Computed values

| crystal | system | functional | conduction band minimum below the vacuum level [eV] | experimental value |
|---|---|---|---|---|
| Ga1 P1 | (110) slab, 11.7 Å thick | HSE06@PBE | 3.90 | electron affinity 3.45 eV (single crystal, (110) face, cleaved surface, approximate preliminary value, photoemission) |
| wurtzite CdTe | (11-20) slab, 6.9 Å thick | SCAN | 3.52 | CdTe (F-43m): electron affinity 4.28 eV |